{"compound": "Na2W2O7", "space_group": "Cmce", "expt.": "static permittivity 8.1 (ceramic, microwave frequency)", "method": "HSEsol", "total (electronic + ionic) dielectric constant": 8.5}
{"compound": "orthorhombic SmAlO₃", "expt.": "formation enthalpy -1790 kJ/mol (perovskite, 298 K)", "method": "rev-vdW-DF2", "ΔEf [eV per atom]": -3.50}
{"compound": "MnNi", "space_group": "P4/mmm", "method": "rVV10", "ΔEf [eV per atom]": -0.14}
{"compound": "tetragonal BaMn₂P₂", "space_group": "I4/mmm", "method": "GGA-PBEsol", "ΔEf [eV per atom]": -0.81}
{"compound": "monoclinic InSb₂S₄Cl", "space_group": "C2/m", "expt.": "band gap 1.8 eV (UV-vis diffuse reflectance)", "method": "RPBE", "remark": "it relaxed far from the starting structure", "calculated minimum direct band gap [eV]": 1.65}
{"compound": "rock-salt ZrN", "space_group": "Fm3̄m", "expt.": "a = 4.577 Å (fcc)", "method": "OFR2", "cell parameter a [Å]": 4.574}
{"compound": "ScAu", "space_group": "Pm-3m", "expt.": "volume 19.14 Å³/atom (diffraction)", "method": "rVV10", "V/N [Å3/atom]": 20.0}
{"compound": "monoclinic KEuGeS₄", "space_group": "P2₁", "method": "r2SCAN+D4", "net magnetic moment μ [μB/atom]": 0.86}
{"compound": "rhombohedral Tl₃AsSe₃", "space_group": "R3m", "system": "based on the r²SCAN-rVV10 crystal structure", "expt.": "band gap 1.3 eV", "method": "G₀W₀@r2SCAN", "calculated E_gap [eV]": 1.34}
{"compound": "rock-salt LaSb", "space_group": "Fm3̄m", "expt.": "volume 34.17 Å³/atom (diffraction)", "method": "GGA-PBEsol", "V/N [Å3/atom]": 33.6}
{"compound": "corundum-type Mg₄Ta₂O₉", "expt.": "a = 5.163, c = 14.035 Å (single crystal, single-crystal X-ray diffraction)", "method": "PBE+D3", "cell parameter a [Å]": 5.170, "lattice parameter c [Å]": 14.049}
{"compound": "marcasite-type CrSb₂", "expt.": "band gap 0.16 eV (300 to 550 K, thermal gap, resistivity versus temperature)", "method": "r2SCAN0", "calculated E_gap [eV]": 0.00}
{"compound": "monoclinic GaBr₃", "space_group": "P2₁/c", "expt.": "volume 32.76 Å³/atom (diffraction)", "method": "GGA-PBE", "V/N [Å3/atom]": 44.1}
{"compound": "filled skutterudite LaFe₄Sb₁₂", "expt.": "a = 9.14 Å (powder, X-ray diffraction)", "method": "r2SCAN+rVV10", "cell parameter a [Å]": 9.129}
{"compound": "orthorhombic Cs₂MgGe₃Se₈", "space_group": "P2₁2₁2₁", "method": "revPBE+D3", "ΔEf [eV per atom]": -0.69}
{"compound": "Ca(OH)2", "space_group": "P-3m1", "expt.": "formation enthalpy -985.2 kJ/mol, or -2.042 eV/atom (portlandite, 298.15 K)", "method": "PET-MAD (a learned potential that was trained on r2SCAN), at its own relaxed structure and not DFT's", "ΔEf [eV per atom]": -2.02}
{"compound": "olivine Cd₂GeO₄", "method": "r²SCAN", "atomization energy per atom [eV per atom]": 4.05}
{"compound": "BeTe", "space_group": "F-43m", "system": "on the r2SCAN structure", "expt.": "band gap 2.8 eV", "method": "G₀W₀@r2SCAN", "calculated E_gap [eV]": 3.26}
{"compound": "Ca₃Fe₂Si₃O₁₂ garnet", "expt.": "formation enthalpy -5758.9 kJ/mol (andradite, 298 K)", "method": "HSEsol", "ΔEf [eV per atom]": -2.88}
{"compound": "RhSb3", "space_group": "Im-3", "method": "r2SCAN+D4", "c33 [GPa]": 200, "c44 [GPa]": 53.4, "c66 [GPa]": 53.4}
{"compound": "GdIr2", "space_group": "Fd-3m", "method": "r2SCAN0", "spin moment per Gd atom [μB]": 7.18}
{"compound": "smithsonite (ZnCO₃)", "space_group": "R3̄c", "method": "r²SCAN", "c33 [GPa]": 173, "c44 [GPa]": 46.6, "c66 [GPa]": 76.8}
{"compound": "rock-salt NaBr", "space_group": "Fm-3m", "expt.": "NaBr (Fm-3m): highest zone-centre phonon 135 cm⁻¹ (film, far-infrared transmission)", "method": "RPBE", "remark": "without LO-TO splitting", "maximum zone-center phonon frequency (no LO-TO splitting) [cm^-1]": 104}
{"compound": "double perovskite Ba₂MgWO₆", "space_group": "Fm3̄m", "method": "SCAN", "calculated minimum direct band gap [eV]": 3.37}